* KNaThCl6 [Cm], on the lattice of KNaPuCl6: HSE06 theoretical minimum direct band gap 6.607 eV
* MgGa$_{2}$GeN$_{4}$ [Pmm2, orthorhombic]: r²SCAN theoretical minimum direct band gap 1.442 eV
* BaCa$_{2}$GaO$_{4}$F [I4/mcm, tetragonal], lattice fixed to that of BaSr$_{2}$GaO$_{4}$F: HSE06 theoretical minimum direct band gap 5.305 eV
* molybdenum vanadium rhenium sulfide (Mo2VReS8) [Imm2, #44], -2.4% biaxial strain in the (010) plane: optB88-vdW theoretical minimum direct band gap 1.376 eV
* Sn2SeTe, sheet: PBEsol theoretical minimum direct band gap 0.603 eV
* C4H7I2NTe2 [Cc]: PBEsol theoretical minimum direct band gap 1.706 eV
* ordered Y$_{3}$Sc$_{0.5}$Al$_{0.5}$N$_{4}$ [P2/m, monoclinic]: evGW@r²SCAN theoretical minimum direct band gap 0.886 eV, median energy of optical transitions 5.580 eV
* Zn$_{7}$S$_{5}$SeTe [R3m, rhombohedral]: PBEsol theoretical minimum direct band gap 0.167 eV
* TlPb$_{2}$F$_{5}$ [I4/mmm, tetragonal]: HSE06 theoretical minimum direct band gap 4.739 eV
* KFeAlH$_{6}$ [P312, trigonal]: TASK theoretical minimum direct band gap 2.043 eV
* Al3B3N3SbP2 [P31m]: GW (G0W0 from HSE06) theoretical minimum direct band gap 1.782 eV, median energy of optical transitions 6.948 eV
* ZnSiSbAs [I2$_{1}$2$_{1}$2$_{1}$, orthorhombic]: HSE06 theoretical minimum direct band gap 1.064 eV
* ordered RuGe$_{0.5}$Si$_{0.5}$ [P2$_{1}$, monoclinic]: HSE06@PBE theoretical minimum direct band gap 0.429 eV [experiment: RuGe0.5Si0.5 (alloy, P213): band gap 0.2 eV (electrical transport)]
* ordered Hf$_{0.5}$Zr$_{0.5}$Si$_{2}$C$_{3}$ [Cm, monoclinic]: HSE06 theoretical minimum direct band gap 1.171 eV, median energy of optical transitions 5.565 eV
* BaCa$_{2}$ZnSnSiO$_{8}$ [P3, trigonal]: HSE06 theoretical minimum direct band gap 4.657 eV
* HgBe$_{3}$S$_{3}$Se [Pmm2, orthorhombic]: B3PW91 theoretical minimum direct band gap 3.174 eV